First-principles data

DFT-r2SCAN run on NbRuCo [Imma] finished: electronic DOS in a window of about ±0.2 eV centered on the Fermi energy = 1.308 states/eV per atom
r²SCAN+D3(BJ) run on SnZnO₂ [P4mm], P = 1 GPa finished: lattice parameter a = 3.862 angstrom, c = 12.98 angstrom, crystallographic density D_x = 5.560 g cm⁻³, average distance from each atom to its closest neighbor = 2.091 angstrom, minimum distance from Sn to its nearest neighbors = 2.206 angstrom, maximum distance from Sn to its first-shell neighbors = 2.241 angstrom
DFT (LDA) run on AuMnAs [P4/nmm] (remark: not the ground state) finished: net magnetization = 0.00 μB per atom
DFT-PBEsol run on LiInSn [P6₃/mmc] (remark: doubtful) finished: electronic DOS in a window of about ±0.2 eV centered on the Fermi energy = 0.329 states/eV per atom
DFT-PBE run on AgInBr2 [P-3m1], +3% biaxial strain in the (0001) plane finished: cell volume per atom = 31.1 A^3/atom
DFT-r2SCAN run on Mg2Si [Fm-3m] finished: K_0 = 59 GPa [expt.: bulk modulus = 57 GPa]
DFT-r2SCAN run on RuCoSi4 [P4/mmm] finished: E_f = -0.35 eV/atom
PET-OMAD-S (machine-learned potential) run on GaAl2PAs2 [I-4m2], +2% biaxial strain in the (001) plane finished: cell volume per atom = 22.4 A^3/atom
rev-vdW-DF2 run on ScGe₂SbTe₅ [P3m1], ε_[11̄00] = -0.5%, uniaxial finished: mean lateral strain ε_lat = 0.131 %
DFT (LDA) run on GeWO₅ [Pmma] (remark: doubtful) finished: electronic DOS in a window of about ±0.4 eV centered on the Fermi energy = 0.169 states/eV per atom
PBE+D3(BJ) run on W4S5Te3 [Cm], -3.6% biaxial strain in the (100) plane, other dimensions held finished: strain energy E_s = 41.20 meV atom⁻¹, direction-averaged in-plane stress σ_ip (positive for tension) = -9.869 GPa
DFT-PBE run on wurtzite InSb [P63mc], at 0.5 GPa finished: lattice parameter a = 4.663 angstrom, c = 7.673 angstrom, crystallographic density D_x = 5.439 g cm⁻³, average distance from each atom to its closest neighbor = 2.860 angstrom, mean bond length between the Sb site and its 4 nearest neighbours = 2.863 angstrom [expt.: InSb (P63mc): a = 4.571, c = 7.522 Å (nanostructure, X-ray diffraction); InSb (cubic, F-43m) at ambient pressure: density = 5.775 g/cm³ (300 K)]